First-principles data

formula & symmetry & case & functional & remark & result & expt. \\
\hline
VPt & P4/mmm & +2% biaxial strain in the (001) plane & r²SCAN-L & - & computed band gap Eg 0.00 eV & - \\
trigonal CsRbTeF6 & P3 & -1% biaxial strain parallel to (0001) & GGA-PBEsol & - & εs 9.0 & - \\
orthorhombic MgWO4 & Cmcm & - & vdW-DF-cx & - & hole conductivity effective mass (directional harmonic mean) 1.473 m₀ & - \\
Zr4SiC2Sb & P-6m2 & - & HSE & - & computed band gap Eg 0.00 eV & - \\
tetragonal ordered AlAs0.4Sb0.6 & I-4m2 & +1% biaxial strain parallel to (001) & GGA-PBEsol & - & computed direct gap Eg,dir 0.716 eV & - \\
orthorhombic PbGa2S2Se2 & Cccm & - & HSE & - & computed direct gap Eg,dir 3.102 eV & - \\
half-Heusler HfRuSb & - & - & vdW-DF2 & - & density of electronic states g(E) within roughly 0.4 eV on either side of the Fermi level 1.092 states/eV per atom & - \\
orthorhombic TiNb6Ga & Amm2 & - & optB88-vdW & - & formation energy -0.08 eV atom⁻¹ & - \\
beta-Si3N4 & P63/m & - & r²SCAN & - & softest optical mode frequency at q = 0 (negative if unstable) 185.0 cm-1; orientationally averaged electronic relative permittivity εr,∞ 4.005; orientationally averaged refractive index in the long-wavelength limit 2.001; ne − no 0.021 & electronic permittivity = 4, refractive index = 2.05 (β, at 589 nm, least principal value, depends strongly on additives or impurities) \\
orthorhombic TiAu3 & Fmmm & - & GGA-PBEsol & - & computed band gap Eg 0.00 eV & - \\
tetragonal ScNb2Mn3 & P4/mmm & at 8 gigapascals & GGA-PBEsol & - & density of electronic states g(E) within roughly 0.2 eV on either side of the Fermi level 0.933 states/eV per atom; spin polarization near EF -31.92 %; highest spin moment of any atom 0.460 μ_B & - \\
tetragonal CdMg2SeTe2 & I-4m2 & - & PET-OMAD-S (machine-learned potential) & - & second-order elastic constant C44 17.50 GPa; Poisson's ratio (Voigt–Reuss–Hill average) 0.358; longitudinal acoustic velocity (polycrystalline average) 3.540 km/s; polycrystalline shear wave velocity 1.666 km/s; Debye temperature ΘD from the average sound velocity 177.6 K & - \\
trigonal Hf2PtSe6 & P-3m1 & - & r²SCAN+D3(BJ) & without LO-TO splitting & maximum zone-center phonon frequency (no LO-TO splitting) 235 cm-1 & - \\
rhombohedral Cd4ZnS4Se & R3m & +1.2% biaxial strain parallel to (0001) & GGA-PBEsol & - & mean atomic volume 24.5 Å³/atom & - \\
TaWRu3 & Cmcm & - & GGA-PBEsol & - & formation energy 0.01 eV atom⁻¹ & - \\
Pb2Sn2TeS2Se & Cm & - & HSE & - & computed band gap Eg 0.57 eV & - \\
cubic Cu7Si & Fm-3m & +1% [110] uniaxial strain & GGA-PBEsol & - & density of electronic states g(E) within roughly 0.2 eV on either side of the Fermi level 0.278 states/eV per atom; energy relative to the unstrained structure 0.608 meV atom⁻¹; σ_uniaxial (tensile > 0) 1.647 GPa & - \\
tetragonal BaYTe2F & P4/mmm & - & rMGGAC & - & CBM effective mass 0.31 m₀ & - \\
monoclinic NaAgNb6O16 & C2 & - & r²SCAN & - & average distance from Ag to its 6 nearest neighbors 2.429 Å; average distance from Na to its 6 nearest neighbors 2.394 Å & - \\
wurtzite GaP & P63mc & ε_biax = +3% in the (11-20) plane, all other strains zero & r²SCAN & - & average nearest-neighbour interatomic distance 2.392 Å; minimum distance from P to its nearest neighbors 2.392 Å; maximum first-shell bond length around phosphorus 2.431 Å & - \\
hexagonal Zr3CuPtNiAl3 & P-6 & - & MACE-MPA-0 (machine-learned potential) & - & second-order elastic constant C44 76.94 GPa; Poisson's ratio (Voigt–Reuss–Hill average) 0.332; longitudinal acoustic velocity (polycrystalline average) 5.158 km/s; polycrystalline shear wave velocity 2.587 km/s; Debye temperature ΘD from the average sound velocity 336.9 K & - \\
orthorhombic VCr3 & Immm & - & LDA & - & density of electronic states g(E) within roughly 0.4 eV on either side of the Fermi level 0.637 states/eV per atom & - \\
tetragonal Ta2Co & I4/mcm & +2% biaxial strain parallel to (110) & GGA-PBEsol & - & mean atomic volume 15.3 Å³/atom & unstrained Ta2Co (I4/mcm): volume = 15.49 Å³/atom (diffraction) \\
hexagonal LuTaN2 & P63/mmc & - & LDA & - & density of electronic states g(E) within roughly 0.2 eV on either side of the Fermi level 0.019 states/eV per atom & - \\
tetragonal Y5Te & P4/mmm & - & HISS & - & computed band gap Eg 0.00 eV & - \\
trigonal WSi5C6 & P3m1 & - & MS-B86bl & - & formation energy -0.05 eV atom⁻¹ & - \\
CsC2O2 & C2/m & +2.4% uniaxial strain along [010] & MS1 & doubtful: it relaxed to a cell whose proportions differ from the given one's by over 8% & energy relative to the unstrained structure 0.592 meV atom⁻¹; σ_uniaxial (tensile > 0) 0.550 GPa & - \\
2H-YCuO2 & P63/mmc & -0.8% biaxial strain parallel to (10-10) & PBE0 & - & computed direct gap Eg,dir 4.833 eV & - \\
monoclinic ordered Zr0.25Ti0.75Si & Pm & - & r²SCAN & - & electron-phonon interaction constant lambda 0.129; 300 K electron mean free path 14.93 nm & - \\
tetragonal ZrV3P2 & I4mm & - & GGA-PBEsol & without LO-TO splitting & maximum zone-center phonon frequency (no LO-TO splitting) 423 cm-1 & - \\
RuPtZnAl & F-43m & - & HSE & - & computed band gap Eg 0.00 eV & - \\
orthorhombic Zr3TiN4O2 & Amm2 & - & r²SCAN+D3(BJ)-ATM & - & highest Gamma-point phonon wavenumber of the calculated cell 859.4 cm-1; mixing enthalpy with respect to I4/mmm Zr2N2O and I4/mmm Ti2N2O 24.59 meV atom⁻¹ & - \\